| compound | symmetry | case | experimental value | method | remark | result |
|---|---|---|---|---|---|---|
| CuRh3Al4 | Pmmm, No. 47 | - | - | DFT (PBEsol) | - | volume per atom 13.1 Å³/atom |
| CdAlPSe | R3m, No. 160 | - | - | PET-OMat-S (machine-learned potential) | - | lowest zone-center optical phonon frequency (negative if imaginary) 63.23 cm⁻¹ |
| ScLaZnIn | F-43m, No. 216 | - | - | DFT (PBEsol) | - | bulk modulus B0 64 GPa |
| PbSiO4 | P2221, No. 17 | - | - | DFT (r2SCAN) | - | theoretical Eg^dir 1.887 eV |
| RhSn2 | Fm-3m, No. 225 | - | - | SevenNet-0 (machine-learned potential) | - | longitudinal wave speed cL in a polycrystal 3.519 km/s; aggregate shear-wave velocity VS 1.334 km/s; Debye temperature ΘD from the average sound velocity 160.5 K |
| TaCuZn2 | P4/mmm, No. 123 | - | - | hybrid DFT (HSE06) | - | bulk modulus B0 134 GPa |
| RuSi2 | I4/mcm, No. 140 | - | - | DFT (r2SCAN) | - | volume per atom 14.0 Å³/atom |
| AuSn2Sb | R-3m | - | - | DFT-LDA | - | formation enthalpy -0.11 eV/atom |
| NbRh2Al3 | P4/mmm | - | - | hybrid DFT (HSE06) | - | volume per atom 14.2 Å³/atom |
| MgCdHg2Se4 | P3m1 | - | - | r2SCAN-L | - | formation enthalpy -0.60 eV/atom |
| MgPb4Se5 | C2/m, No. 12 | - | - | DFT (PBEsol) | - | mh* (harmonic average over directions) 0.158 m_0; VRH shear modulus G 28.39 GPa; Hill-averaged Young's modulus 72.37 GPa; VRH Poisson's ratio 0.275; longitudinal wave speed cL in a polycrystal 3.439 km/s |
| ZrAlZn | I4mm | - | - | DFT (r2SCAN) | - | formation enthalpy -0.31 eV/atom |
| AgCu2GaS4 | I-42m, No. 121 | - | - | DFT (PBEsol) | - | formation enthalpy -0.36 eV/atom |
| HfPt2Ag | P4/mmm, No. 123 | - | - | DFT (PBEsol) | - | N(E) within ~0.2 eV of EF 0.258 states/eV per atom; Fermi velocity averaged over the Fermi surface 7.558 10⁵ m/s; VRH shear modulus G 68.67 GPa; Hill-averaged Young's modulus 184.9 GPa; second-order elastic constant C11 251.2 GPa; second-order elastic constant C12 210.0 GPa |
| BeCd2Zn5Se8 | R3m, No. 160 | - | - | MACE-MPA-0 (machine-learned potential) | - | formation enthalpy -0.67 eV/atom |
| Sn2InN | R-3m, No. 166 | - | - | DFT (PBEsol) | - | N(E) within ~0.2 eV of EF 0.320 states/eV per atom; Fermi velocity averaged over the Fermi surface 10.35 10⁵ m/s; VRH shear modulus G 18.34 GPa; Hill-averaged Young's modulus 49.94 GPa; second-order elastic constant C11 119.3 GPa; second-order elastic constant C12 53.16 GPa |
| Ag2ZnSiS4 | Pmn21 | +1% biaxial strain in the (001) plane | unstrained Ag2ZnSiS4 (monoclinic, Pc): band gap = 3.28 eV (direct) | DFT (r2SCAN) | - | theoretical Eg^dir 1.822 eV |
| Lu2BiSbO6 | R3 | - | - | DFT (r2SCAN) | - | static k value 9.8 |
| La3ZnIn2 | P4/mmm | +2.25% biaxial strain in the (001) plane | - | DFT (r2SCAN) | - | cell parameter a 3.920 Å; lattice parameter c 11.71 Å; mass density 6.571 g/cm^3; mean nearest-neighbour distance 3.360 Å; minimum first-shell distance around Zn 3.275 Å; longest Zn–neighbour distance in the first coordination sphere 3.275 Å |
| Ca2Rh | Fm-3m, No. 225 | - | - | DFT (PBEsol) | - | formation enthalpy -0.17 eV/atom |
| YLuPBiO8 | I-4m2, No. 119 | - | - | TASK | - | effective mass of electrons 0.80 m_0 |
| SnBiF5 | C2/c | - | - | DFT (PBEsol) | - | lowest zone-center optical phonon frequency (negative if imaginary) -26.38 cm⁻¹; one-third of the trace of the high-frequency dielectric tensor 3.112; polarization-averaged long-wavelength refractive index 1.764 |
| ScGaAl2N4 | Cm | - | - | AM05 | - | effective mass of electrons 0.29 m_0 |
| NiZnTe | P4/nmm, No. 129 | - | - | DFT-LDA | doubtful: it includes the strain energy of another functional's geometry | formation enthalpy -0.06 eV/atom |
| CuIn3Sb2S2 | P-4m2, No. 115 | - | - | PBEsol+D3(BJ) | - | volume per atom 26.0 Å³/atom |
| OsRuAs4 | P2/m, No. 10 | - | - | GW (G₀W₀@HSE06) | - | theoretical bandgap 1.14 eV |
| chalcopyrite MgSiAs2 | I-42d | +3% biaxial strain in the (001) plane, other dimensions held | unstrained MgSiAs2 (I-42d): band gap = 1.83 eV | hybrid DFT (HSE06) | - | theoretical bandgap 1.80 eV |
| MoNi5 | P4/mmm, No. 123 | - | - | PBEsol+DMFT | - | maximum dynamically screened moment of a d shell in the paramagnetic state 0.330 μ_B; largest instantaneous d-electron local moment 1.750 μ_B; quasi-particle mass in units of the bare band mass 2.024 |
| HfPdGe2 | P4/mmm, No. 123 | - | - | hybrid DFT (HSE06) | - | lowest zone-center optical phonon frequency (negative if imaginary) 54.34 cm⁻¹ |
| CdZnSeTe | I212121, No. 24 | external pressure of 2 GPa | - | DFT (PBEsol) | - | volume per atom 26.9 Å³/atom |
| BaRh2Sb | R-3m, No. 166 | - | - | hybrid DFT (HSE06) | - | second-order elastic constant C13 30.98 GPa; second-order elastic constant C33 96.82 GPa; second-order elastic constant C44 12.35 GPa; VRH Poisson's ratio 0.326; longitudinal wave speed cL in a polycrystal 3.764 km/s; aggregate shear-wave velocity VS 1.911 km/s |
| AgLa2Y | I-4m2 | on the lattice of MgLa2Y | - | DFT (PBEsol) | without LO-TO splitting | highest Γ-point phonon frequency 111 cm⁻¹ |